DFT results

## MnCoCd2 in P4/mmm
rVV10 results
bulk modulus B: 94 GPa

## Ti3Co2Al3 in P-62m
EAM (force field) results
remark: doubtful: it relaxed to a cell whose proportions differ from the given one's by over 8%; without LO-TO splitting
highest optical phonon frequency at Γ: 280 1/cm

## silver (Ag) in No. 225, biaxially strained by -0.75% in the (111) plane
HSE06 results
remark: doubtful: the k-mesh, or the interpolation on it, may be too coarse
average volume per atom: 17.7 Å^3/atom
observed: unstrained Ag (Fm-3m): volume = 16.87 Å³/atom (diffraction)

## AlGeNO2 in Imma
PBEsol results
heat of formation: -1.33 eV atom⁻¹

## Cl₄H₂Sn₂ in No. 14, under an applied pressure of 0.5 GPa
HSE06+BSE results
binding energy of the first direct exciton: 0.830 eV
first bright exciton energy EX: 3.561 eV
BSE refractive index at 589 nm: 2.129

## Ta6W5Nb in Immm, -0.5% biaxial strain in the (001) plane
r2SCAN+SOC results
DOS within ~0.4 eV of EF: 0.856 states/eV per atom

## Al₃Zn₃Zr₂ in No. 47, biaxially strained by -0.75% in the (100) plane
PBEsol results
average volume per atom: 16.2 Å^3/atom

## calcium zinc oxysulfide (CaZnOS) in No. 186
PBEsol+D3(BJ) results
theoretical energy band gap: 3.09 eV
observed: band gap = 3.7 eV (experimental value quoted from Sambrook et al. 2007)

## C₁₀H₆Cl₂N₂S₂ in No. 2
rVV10 results
theoretical Eg^dir: 2.241 eV

## Ag3SO4F in P-43m
B3LYP results
theoretical Eg^dir: 4.071 eV

## HfS₈SnTiZr in No. 10
SOGGA11 results
remark: doubtful: it includes the strain energy of another functional's geometry
heat of formation: -1.15 eV atom⁻¹

## Ge₃NiPd₃Ti₂ in No. 38, biaxially strained by +3% in the (001) plane
r2SCAN results
maximum first-shell bond length around germanium: 2.866 Å
strain perpendicular to the (001) plane: -2.784 %

## Au₅HfZn₄ in No. 123, biaxially strained by -2% in the (001) plane
PBEsol results
average volume per atom: 15.8 Å^3/atom

## YAlN2 in C2/m
PBEsol results
orientationally averaged effective hole mass (harmonic average): 0.452 m_e

## Cs2TlRhCl6 in Fm-3m
LDA results
isotropic shear modulus μ (Hill approximation): 13.82 GPa
Hill-averaged Young's modulus: 36.28 GPa
elastic stiffness coefficient c11: 72.59 GPa
elastic stiffness coefficient c12: 12.13 GPa
elastic stiffness coefficient c44: 7.67 GPa

## Pb₅S₃SnTe₃ in No. 156, -1.2% [0001] uniaxial strain
PET-OMAD-S (machine-learned potential) results
strain energy: 0.521 meV atom⁻¹
σ_uniaxial (tensile > 0): -0.442 GPa

## Ti4PtNiAl6 in Imm2
mBEEF results
DOS within ~0.4 eV of EF: 0.660 states/eV per atom

## In₂MgSe₂Te₂ in No. 5
HSE06 results
theoretical energy band gap: 1.89 eV

## Mo₃Se₂Te₆Ti in No. 156, biaxially strained by -1% in the (0001) plane
r2SCAN+rVV10 results
average volume per atom: 24.6 Å^3/atom

## Al₆Cu₃Pt in No. 156
LDA results
DOS within ~0.2 eV of EF: 0.291 states/eV per atom

## AgInMgRu in No. 111
r2SCAN results
average volume per atom: 16.9 Å^3/atom

## HgPb₃Se₂Te₂ in No. 65
PBEsol results
heat of formation: -0.33 eV atom⁻¹

## Sc2AsSb in R-3m, +1.5% biaxial strain in the (10-10) plane
PBEsol results
average volume per atom: 22.4 Å^3/atom

## 2H-WTe2 in P63/mmc, -1.5% uniaxial strain along [11-20]
rev-vdW-DF2 results
R(589 nm): 46.82 %
index of refraction at 589 nm: 4.718
optical constant k at λ = 589 nm: 1.671
index of refraction at 193 nm: 1.640
optical constant k at λ = 193 nm: 2.055

## Cs₂I₆InLu in No. 123, P4/mmm chemical order, 33% hetero-pairs
SevenNet-l3i5+D3(BJ) (machine-learned potential) results
average volume per atom: 47.4 Å^3/atom

## Ga₅NiU in No. 123
HSE06 results
remark: not the ground state; doubtful: the cells may be in different spin or electronic states, so their differences needn't come from the stated change
DOS within ~0.2 eV of EF: 0.279 states/eV per atom

## Hf₉NbO₃Ta₂ in No. 164, -1.5% [0001] uniaxial strain
PBEsol results
average volume per atom: 16.8 Å^3/atom

## CaZnBiSb in I4/mmm, +1% biaxial strain in the (100) plane
PBEsol results
average volume per atom: 25.8 Å^3/atom

## Nb5W4Ta in P4/mmm
r2SCAN results
theoretical energy band gap: 0.00 eV

## tungsten disulfide (WS₂) in No. 187, biaxially strained by -0.75% in the (0001) plane
GFN1-xTB (tight binding) results
remark: doubtful: it relaxed to a cell whose proportions differ from the given one's by over 8%
theoretical Eg^dir: 2.293 eV
observed: WS2 (P63/mmc): smallest direct gap = 1.97 eV (roughly, as the A exciton's energy, at an unstated temperature, by spectroscopic ellipsometry, on exfoliated multilayer flakes)

## ordered Ag₂GeS₂Te₀.₅Se₀.₅ in No. 8, biaxially strained by +2% in the (001) plane, cell otherwise fixed
HSE06 results
theoretical Eg^dir: 1.384 eV

## Au₂Nb₂V in No. 139
r2SCAN results
average volume per atom: 16.8 Å^3/atom